Calculated properties

When a Cl_Se center in tetragonal Zn₄SSeTe₂ in I-4, no. 82 (substituted fraction x = 1/4) is calculated with HSE06, the calculated maximum bandgap in the neighbourhood of the Fermi energy is 2.156 eV and the calculated HOMO-LUMO energy gap ΔE_HL is 0.000 eV.

When tetragonal CsRbNa₂S₂ in P4mm, no. 99 is calculated with mBEEF, the calculated maximum bandgap in the neighbourhood of the Fermi energy is 3.336 eV and the calculated HOMO-LUMO energy gap ΔE_HL is 3.336 eV.

When Te substituting for Se (next to 1 Cu and 1 Nb) in KCu2NbSe4 in Pm (1 in 16) is calculated with PBE0, the calculated maximum bandgap in the neighbourhood of the Fermi energy is 3.165 eV and the calculated HOMO-LUMO energy gap ΔE_HL is 3.165 eV.

When a V_O[0] center (5-fold site) in tetragonal Ba₂CuWO₆ in I4/mmm, no. 139 (calculated in a cell of 30 atoms) is calculated with HSE06, the calculated maximum bandgap in the neighbourhood of the Fermi energy is 0.443 eV, the calculated HOMO-LUMO energy gap ΔE_HL is 0.000 eV, the total spin moment m_s of the cell is 1 μB and the max. atomic spin moment m_s is 0.369 μB.

When CaAlB3O7 in Cmme is calculated with HSE06, the calculated maximum bandgap in the neighbourhood of the Fermi energy is 7.257 eV and the calculated HOMO-LUMO energy gap ΔE_HL is 7.257 eV.

We ran DD-RSH-CAM on a Sb_Cd center (site 3 of 4) in monoclinic MgCd₂STe₂ in Cm, no. 8 (substituted fraction x = 1/12) and found that its calculated maximum bandgap in the neighbourhood of the Fermi energy is 1.051 eV, its calculated HOMO-LUMO energy gap ΔE_HL is 1.051 eV, its total spin moment m_s of the cell is 1 μB and its max. atomic spin moment m_s is 0.471 μB.

When a N_O center (next to 6 Ca) in tetragonal Ca₃MgO₄ in P4/mmm, no. 123 (substituted fraction x = 1/16) is calculated with r²SCAN, the calculated maximum bandgap in the neighbourhood of the Fermi energy is 2.705 eV and the calculated HOMO-LUMO energy gap ΔE_HL is 0.998 eV.

When a neutral Ru-on-Mn antisite in Mn2RuC6N6 in P-31m (30-atom cell) is calculated with HSE06, the calculated maximum bandgap in the neighbourhood of the Fermi energy is 3.045 eV, the calculated HOMO-LUMO energy gap ΔE_HL is 3.045 eV, the total spin moment m_s of the cell is 5 μB and the max. atomic spin moment m_s is 4.623 μB.

We ran GW (G0W0 from r2SCAN) on an As_S center (site 2 of 3) in monoclinic ordered SiS₁.₅Se₀.₅ in Cm, no. 8 (substituted fraction x = 1/24) and found that its calculated maximum bandgap in the neighbourhood of the Fermi energy is 2.292 eV and its calculated HOMO-LUMO energy gap ΔE_HL is 2.292 eV.

When a neutral Si vacancy in CaAlSiN3 in P21 (36-atom cell) is calculated with HSE06, the calculated maximum bandgap in the neighbourhood of the Fermi energy is 2.105 eV, the calculated HOMO-LUMO energy gap ΔE_HL is 1.353 eV, the total spin moment m_s of the cell is 4 μB and the max. atomic spin moment m_s is 0.657 μB. In the lab, undoped CaAlSiN3 (alloy, Cmc21) shows a band gap of 5.0 eV.

When a neutral Cd vacancy (next to 1 Se and 3 Te) in Cd3Hg2SeTe4 in R3m (40-atom cell) is calculated with HSE06, the calculated maximum bandgap in the neighbourhood of the Fermi energy is 0.554 eV and the calculated HOMO-LUMO energy gap ΔE_HL is 0.000 eV.

We ran DD-RSH-CAM+SOC on monoclinic Li₂ZnSnSe₄ in Pc, no. 7 and found that its calculated maximum bandgap in the neighbourhood of the Fermi energy is 3.059 eV and its calculated HOMO-LUMO energy gap ΔE_HL is 3.059 eV. When it is measured, the band gap is 1.87 eV (monoclinic).

We ran HSE06 on a Mg_Ag center in monoclinic NaY₂AgSe₄ in P2/m, no. 10 (substituted fraction x = 1/4) and found that its calculated maximum bandgap in the neighbourhood of the Fermi energy is 2.293 eV and its calculated HOMO-LUMO energy gap ΔE_HL is 0.000 eV.

When a Fe_Ru center in trigonal SrRu₂O₆ in P-31m, no. 162 (substituted fraction x = 1/6) is calculated with HSE06, the calculated maximum bandgap in the neighbourhood of the Fermi energy is 1.835 eV, the calculated HOMO-LUMO energy gap ΔE_HL is 1.835 eV, the total spin moment m_s of the cell is 0.000 μB and the max. atomic spin moment m_s is 2.685 μB. In experiments on undoped SrRu2O6 (P-31m), the band gap is 0.4 eV (single crystal, 10 K, Ru L3 RIXS).

We ran r²SCAN on a Fe_Cd center in B1 CdS (substituted fraction x = 1/27) (remark: doubtful: the moment doesn't fit the electron count, so bands are partly filled on this k-mesh) and found that its calculated maximum bandgap in the neighbourhood of the Fermi energy is 0.755 eV and its calculated HOMO-LUMO energy gap ΔE_HL is 0.000 eV. As measured, undoped CdS (wurtzite, zincblende) has a band gap of 2.42 eV (300 K, direct).

When a Sr_Ba center in rhombohedral BaHfS₃ in R-3c, no. 167 (substituted fraction x = 1/6) is calculated with HSE06, the calculated maximum bandgap in the neighbourhood of the Fermi energy is 2.002 eV and the calculated HOMO-LUMO energy gap ΔE_HL is 2.002 eV.

When an As_O center in orthorhombic RbLiO in Pnma, no. 62 (substituted fraction x = 1/8) is calculated with WC, the calculated maximum bandgap in the neighbourhood of the Fermi energy is 1.377 eV and the calculated HOMO-LUMO energy gap ΔE_HL is 0.000 eV.

We ran PBEsol on a Cl_O center (site 8 of 9) in monoclinic Al₂O₃ in Pm, no. 6 (substituted fraction x = 1/18) and found that its calculated maximum bandgap in the neighbourhood of the Fermi energy is 3.269 eV and its calculated HOMO-LUMO energy gap ΔE_HL is 0.175 eV. When undoped Al2O3 (phase not stated) is measured, the band gap is 9.0 eV.

We ran LAK on an I_S center (site 1 of 2) in rhombohedral TaS₂H in R3m, no. 160 (substituted fraction x = 1/14) and found that its calculated maximum bandgap in the neighbourhood of the Fermi energy is 2.309 eV and its calculated HOMO-LUMO energy gap ΔE_HL is 0.000 eV.

We ran LDA on a V_Mg[0] center (site 1 of 2) in monoclinic Mg₂Zn₂Se₃Te in Cm, no. 8 (calculated in a cell of 32 atoms) (remark: doubtful: the moment doesn't fit the electron count, so bands are partly filled on this k-mesh) and found that its calculated maximum bandgap in the neighbourhood of the Fermi energy is 1.395 eV and its calculated HOMO-LUMO energy gap ΔE_HL is 0.000 eV.

When a Pt_Ag center (site 1 of 2) in monoclinic Ag₂SiS₃ in Cc, no. 9 (substituted fraction x = 1/12) is calculated with evGW@r2SCAN (remark: doubtful), the calculated maximum bandgap in the neighbourhood of the Fermi energy is 1.379 eV and the calculated HOMO-LUMO energy gap ΔE_HL is 1.379 eV.

We ran SOGGA11 on monoclinic In₈Te₃Se₃S₂ in Pm, no. 6 and found that its calculated maximum bandgap in the neighbourhood of the Fermi energy is 1.037 eV and its calculated HOMO-LUMO energy gap ΔE_HL is 1.037 eV.

We ran PBEsol on a Cl_O center (next to 1 Ca and 2 Sn) in monoclinic K₂CaSnO₄ in P2/m, no. 10 (substituted fraction x = 1/16) and found that its calculated maximum bandgap in the neighbourhood of the Fermi energy is 1.779 eV and its calculated HOMO-LUMO energy gap ΔE_HL is 0.000 eV.

We ran HSEsol on monoclinic Cd₃AsCl₂Br in Pm, no. 6 and found that its calculated maximum bandgap in the neighbourhood of the Fermi energy is 1.561 eV and its calculated HOMO-LUMO energy gap ΔE_HL is 1.561 eV.

We ran LDA on AgAlO2 in P63/mmc and found that its calculated maximum bandgap in the neighbourhood of the Fermi energy is 1.550 eV and its calculated HOMO-LUMO energy gap ΔE_HL is 1.550 eV. Measurements on AgAlO2 (β, cristobalite type) find a band gap of 2.95 eV.

We ran r²SCAN on In15HgP8As8 in P1 and found that its calculated maximum bandgap in the neighbourhood of the Fermi energy is 0.419 eV and its calculated HOMO-LUMO energy gap ΔE_HL is 0.000 eV.

When a V_Se[0] center in tetragonal K₂Na₂SSe in P4mm, no. 99 (calculated in a cell of 48 atoms) is calculated with HSE06 (remark: doubtful), the calculated maximum bandgap in the neighbourhood of the Fermi energy is 2.146 eV and the calculated HOMO-LUMO energy gap ΔE_HL is 1.345 eV.

We ran HSE06+D3(BJ) on an Iᵢ[0] center in orthorhombic ordered AuBr₀.₅I₀.₅ in Cmme, no. 67 (calculated in a cell of 32 atoms) and found that its calculated maximum bandgap in the neighbourhood of the Fermi energy is 2.107 eV and its calculated HOMO-LUMO energy gap ΔE_HL is 0.000 eV.

When a Fr_Rb[0] center in cubic Fr₂RbBiF₆ in Fm-3m, no. 225 (calculated in a cell of 40 atoms) is calculated with HSE06, the calculated maximum bandgap in the neighbourhood of the Fermi energy is 5.732 eV and the calculated HOMO-LUMO energy gap ΔE_HL is 5.732 eV.

We ran HSE06 on an Au_Sn center in hexagonal BaSn₃O₄ in P-62c, no. 190 (substituted fraction x = 1/12) and found that its calculated maximum bandgap in the neighbourhood of the Fermi energy is 2.381 eV and its calculated HOMO-LUMO energy gap ΔE_HL is 0.000 eV.

When a Ga_Li[0] center (site 1 of 2) in orthorhombic Cs₂Li₃GaO₄ in Ibam, no. 72 (calculated in a cell of 40 atoms) is calculated with GW (G0W0 from r2SCAN), the calculated maximum bandgap in the neighbourhood of the Fermi energy is 3.685 eV and the calculated HOMO-LUMO energy gap ΔE_HL is 3.685 eV.

We ran r²SCAN on a V_Cu[0] center in orthorhombic Cs₂AgCuO₄ in Amm2, no. 38 (calculated in a cell of 32 atoms) and found that its calculated maximum bandgap in the neighbourhood of the Fermi energy is 0.475 eV and its calculated HOMO-LUMO energy gap ΔE_HL is 0.454 eV.